According to r²SCAN, MgZnMo2N4 (space group Pm) has a volume of 9.8 Å³/atom.
According to r²SCAN, TiNiGe (space group Pnma) has a density of 7.23 g/cm³, an energy above competing phases of 48 meV/atom, a cohesive energy of 5.11 eV/atom and a states at Fermi level of 0.12 per eV per atom. Experimentally, it has a density of 7.11 g/cm³ (NiTiSi type, 293 K, X-ray density, X-ray diffraction).
At the r²SCAN level, Na3Sn (space group Fm-3m) shows a formation energy of -0.18 eV/atom.
According to r2SCAN+U+rVV10, Sr2CoO3Cl (space group Cmme) has a volume of 15.4 Å³/atom. In experiments on Sr2CoO3Cl (P4/nmm), the volume is 15.57 Å³/atom (diffraction).